{"compound": "WVSe2Te2", "system": "sheet", "method": "RPBE", "density of states within about 0.2 eV of the Fermi level [states/eV per atom]": 0.479}
{"compound": "VYO3", "space_group": "Imma", "system": "+1% uniaxial strain along [010]", "method": "PBEsol", "density of states within about 0.2 eV of the Fermi level [states/eV per atom]": 0.525, "spin polarisation near the Fermi level [%]": 98.83, "largest spin moment on one atom [μB]": 1.765, "energy relative to the unstrained cell [meV/atom]": 0.565, "uniaxial stress, positive in tension [GPa]": 1.956, "experimental value": "unstrained VYO3 (low-temperature perovskite phase (below 75 K), Pnma): ordered moment 1.72 μB (single crystal, for V, neutron diffraction magnetic refinement)"}
{"compound": "Ba3Ti2SnO9", "space_group": "Cmmm", "method": "r2SCAN+rVV10", "remark": "doubtful: it includes the strain energy of another functional's geometry", "energy of formation [eV per atom]": -3.22}
{"compound": "Mg2HgO3", "space_group": "P-3m1", "method": "mBJ", "hole mass (harmonic mean over directions) [m_e]": 1.237}
{"compound": "MoVSe4", "space_group": "P-6m2", "method": "PBE", "calculated band gap [eV]": 0.00}
{"compound": "ordered Ba1.5Sr0.5H3NSe6", "space_group": "P-6", "method": "PBE", "volume [Å³ per atom]": 24.4}
{"compound": "NbHfSi2C4", "space_group": "P3m1", "system": "+1.5% uniaxial strain along [0001]", "method": "r2SCAN", "calculated band gap [eV]": 0.00}
{"compound": "L10 NiPt", "space_group": "P4/mmm", "system": "at 4 GPa", "method": "PBEsol", "remark": "without LO-TO splitting", "top optical phonon [cm⁻¹]": 268}
{"compound": "HfZrGe2O8", "space_group": "I-4", "system": "+3% biaxial strain in the (100) plane", "method": "PBE", "volume [Å³ per atom]": 11.0}
{"compound": "Mo2SeTe3", "system": "sheet, +1% uniaxial strain in its plane, at right angles to a shortest lattice vector, other dimensions held", "method": "RPBE", "remark": "doubtful", "electron affinity [eV]": 3.52}
{"compound": "TaNbCN", "space_group": "P-6m2", "system": "+1% biaxial strain in the (0001) plane", "method": "PBE", "density of states within about 0.2 eV of the Fermi level [states/eV per atom]": 0.496}
{"compound": "germanium(II) sulfide", "system": "sheet, +1.6% uniaxial strain in its plane, at right angles to a shortest lattice vector", "method": "WC", "mean electron mass [electron masses]": 0.19}
{"compound": "2H-WSe2", "space_group": "P63/mmc", "system": "-0.5% biaxial strain in the (0001) plane", "method": "LDA", "lowest optical phonon at the zone centre (negative if imaginary) [cm⁻¹]": 24.89, "mean electronic relative permittivity": 12.88, "long-wavelength refractive index (mean over directions)": 3.589, "experimental value": "unstrained WSe2 (P63/mmc): refractive index 4.5"}
{"compound": "Au5Ir5YNa", "space_group": "Cmm2", "method": "PBE", "density of states within about 0.4 eV of the Fermi level [states/eV per atom]": 0.691}
{"compound": "rock-salt ZrN", "space_group": "Fm-3m", "method": "RPBE", "density of states within about 0.2 eV of the Fermi level [states/eV per atom]": 0.348, "mean Fermi velocity [10⁵ m/s]": 9.837, "shear modulus (Hill average) [GPa]": 142.2, "Young's modulus (Hill average) [GPa]": 355.9, "elastic constant C11 [GPa]": 501.5, "elastic constant C12 [GPa]": 107.0, "experimental value": "shear modulus 159 GPa (NaCl type), Young's modulus 510 GPa (fcc), C11 471 GPa (295 K, neutron scattering), C12 88 GPa (295 K, neutron scattering)"}
{"compound": "GaS", "system": "sheet", "method": "PBE", "ionization potential [eV]": 6.27}